DFT results

We ran r2SCAN on tetragonal Be4Ni3 in P42/mnm and found that its V/N is 9.2 Å³/atom.

We ran r2SCAN+U+rVV10 on TiVBr6 in P1 and found that its V/N is 28.3 Å³/atom.

When BiMg2O2(PO4) in Cmcm is calculated with r2SCAN, the V/N is 12.3 Å³/atom. When BiMg2O2(PO4) (Pnma) is measured, the volume is 12.25 Å³/atom (diffraction).

When tetragonal Cu2Mg2Ba in I4/mmm is calculated with PBE, the V/N is 24.0 Å³/atom.

We ran r2SCAN+rVV10 on triclinic SnO3H2 in P1 and found that its V/N is 10.4 Å³/atom.

We ran rev-vdW-DF2 on rhombohedral Sc2GeCl2 in R-3m and found that its V/N is 22.2 Å³/atom.

When orthorhombic ordered TlSe0.5S0.5 in Fmmm is calculated with r2SCAN+rVV10, the V/N is 27.1 Å³/atom.

We ran r2SCAN on hexagonal La3LiSe5 in P63/mcm and found that its V/N is 25.4 Å³/atom.

We ran PBE on cubic KI in Fm-3m and found that its V/N is 46.3 Å³/atom. As measured, it has a volume of 44.09 Å³/atom (diffraction).

We ran r2SCAN on Th(CN2)2 in P4/mcc and found that its V/N is 17.6 Å³/atom.

We ran BEEF-vdW on hexagonal La2O3 in P-3m1 and found that its V/N is 16.9 Å³/atom. Experimentally, La2O3 (Ia-3) has a volume of 18.62 Å³/atom (diffraction).

We ran r2SCAN+rVV10 on monoclinic YLaI3 in C2/m and found that its V/N is 39.0 Å³/atom.

We ran r2SCAN on tetragonal Mn4SiSe2 in I4/mmm and found that its V/N is 21.2 Å³/atom.

We ran r2SCAN+rVV10 on KPt2Se3 in R-3m and found that its V/N is 24.9 Å³/atom.

We ran r2SCAN on BIBO (BiB3O6) and found that its V/N is 11.4 Å³/atom. When BiB3O6 (C2) is measured, the volume is 11.13 Å³/atom (diffraction).

When rhombohedral TcCrFeMnO6 in R3 is calculated with r2SCAN+U, the V/N is 10.5 Å³/atom.

We ran PBE on orthorhombic ZrSc3CaSi5 in Ama2 and found that its V/N is 19.0 Å³/atom.

When triclinic SnVO5P in P-1 is calculated with r2SCAN+U, the V/N is 12.7 Å³/atom.

When trigonal HfO2 in P-3m1 is calculated with r2SCAN+rVV10, the V/N is 13.7 Å³/atom. As measured, HfO2 (P21/c) has a volume of 11.53 Å³/atom (diffraction).

When monoclinic Al2Ni9O12 in C2/m is calculated with r2SCAN+U, the V/N is 9.2 Å³/atom.

We ran r2SCAN on hexagonal Al5PdY3 in P-62m and found that its V/N is 20.6 Å³/atom.

We ran r2SCAN+rVV10 on rhombohedral NiLa5Se4 in R-3m and found that its V/N is 27.7 Å³/atom.

We ran r2SCAN+U+rVV10 on tetragonal MoCl2 in I4/mmm and found that its V/N is 25.1 Å³/atom. Measurements on MoCl2 (Cmce) find a volume of 24.79 Å³/atom (diffraction).

When tetragonal AlMnSi in P4/nmm is calculated with PBE, the V/N is 12.2 Å³/atom.

When Hg3Rh2S6 in C2/m is calculated with r2SCAN+rVV10, the V/N is 21.1 Å³/atom.

When cubic Cr2O3 in Pn-3m is calculated with r2SCAN+U, the V/N is 10.1 Å³/atom. Experimentally, Cr2O3 (R-3c) has a volume of 9.62 Å³/atom (diffraction).

We ran r2SCAN on orthorhombic MoHfC2 in Pnma and found that its V/N is 11.5 Å³/atom.

When tetragonal Y3Eu3O2N4 in P4/mmm is calculated with r2SCAN, the V/N is 15.3 Å³/atom.

We ran PBEsol on cubic CuNi4Mg in F-43m and found that its V/N is 11.9 Å³/atom.

We ran r2SCAN+rVV10 on monoclinic Mg(NO3)2·2H2O in P21/c and found that its V/N is 9.3 Å³/atom.

We ran r2SCAN+U on K3CeF6 in P21/c and found that its V/N is 19.6 Å³/atom.

When tetragonal CuZrSiP in P4/nmm is calculated with r2SCAN, the V/N is 15.2 Å³/atom.